{"compound": "Ag3Al", "space_group": "Pm-3m", "method": "optB88-vdW", "cell volume per atom [A^3/atom]": 17}
{"compound": "Ag2Au3Cu", "space_group": "C2/m, no. 12", "system": "+1.5% uniaxial strain along [010]", "method": "r2SCAN", "d_max from Au to its first coordination shell [Å]": 2.929, "mean lateral strain ε_lat [%]": -0.653}
{"compound": "AgS2Y", "space_group": "P-3m1, no. 164", "method": "RPA@r2SCAN", "E_f [eV/atom]": -1.6}
{"compound": "S6SeTeZn8", "space_group": "R3m, no. 160", "method": "PBEsol", "lowest q = 0 optical phonon frequency ν_opt (minus sign if imaginary) [1/cm]": 27.20, "mean κ_lat (T = 300 K) [W/m-K]": 10.38, "κ_L perpendicular to c at 300 K [W/m-K]": 11.76, "average lattice thermal conductivity of the isotopically pure crystal at 300 K [W/m-K]": 10.91}
{"compound": "Zn2SeTe", "space_group": "I-42d", "method": "PET-OMat-S+D3(BJ) (machine-learned potential)", "cell volume per atom [A^3/atom]": 25}
{"compound": "ordered K1.5Li0.5O", "space_group": "Ibam, no. 72", "method": "r2SCAN+D3(BJ)", "m_h* (harmonic average over directions) [m_e]": 4.130}
{"compound": "AgAl3P2Te2", "space_group": "P-4m2, no. 115", "method": "PBEsol", "C13 [GPa]": 53.57, "C33 [GPa]": 92.70, "C44 [GPa]": 27.98, "Poisson's ratio (Hill)": 0.330, "polycrystalline P-wave velocity [km s⁻¹]": 4.856, "transverse acoustic velocity v_T in polycrystalline form [km s⁻¹]": 2.446}
{"compound": "Sc2SSe2", "space_group": "R-3m", "method": "PET-OMAD-S+D3(BJ) (machine-learned potential)", "lowest q = 0 optical phonon frequency ν_opt (minus sign if imaginary) [1/cm]": 80.46}
{"compound": "tungsten diphosphide", "space_group": "Cmc2_1, no. 36", "system": "-2% biaxial strain in the (001) plane", "method": "MS-B86bl", "cell volume per atom [A^3/atom]": 14, "measured": "unstrained WP2 (Cmc21): volume 14.64 Å³/atom (diffraction)"}
{"compound": "Ba2SrSc", "space_group": "F-43m", "method": "HSE06", "remark": "without LO-TO splitting", "highest phonon wavenumber at q = 0 (without LO–TO splitting) [1/cm]": 109}
{"compound": "BiMgSbSn", "space_group": "R3m, no. 160", "method": "MS2", "remark": "doubtful: it includes the strain energy of another functional's geometry", "E_f [eV/atom]": 0.0}
{"compound": "chlorotrifluoromethane", "space_group": "Cmc2_1, no. 36", "system": "at 8 GPa", "method": "MACE-MPA-0+D3(BJ) (machine-learned potential)", "lowest q = 0 optical phonon frequency ν_opt (minus sign if imaginary) [1/cm]": 80.99}
{"compound": "Ba2O8Sn3", "space_group": "C2/m, no. 12", "method": "r2SCAN+D3(BJ)-ATM", "E_f [eV/atom]": -2.3}
{"compound": "LiSn2Br5", "space_group": "P-1", "system": "on the lattice of LiSn2Cl5", "method": "GW (G0W0@r2SCAN)", "calculated E_g [eV]": 2.7}
{"compound": "AgBa2LiP2", "space_group": "C2/m, no. 12", "method": "MACE-MPA-0 (machine-learned potential)", "G_VRH [GPa]": 28.05, "Young's modulus E in the Hill approximation [GPa]": 70.25, "ω_max(Γ) of the simulation cell [1/cm]": 322.7, "energy of mixing ΔE_mix (reference states: BaAgP and BaLiP, both in space group P63/mmc) [meV atom⁻¹]": -2.118, "Poisson's ratio (Hill)": 0.252, "polycrystalline P-wave velocity [km s⁻¹]": 4.193}
{"compound": "iodine monofluoride", "space_group": "Cmcm, no. 63", "method": "HSE06+D3", "calculated minimum direct energy gap [eV]": 2.071}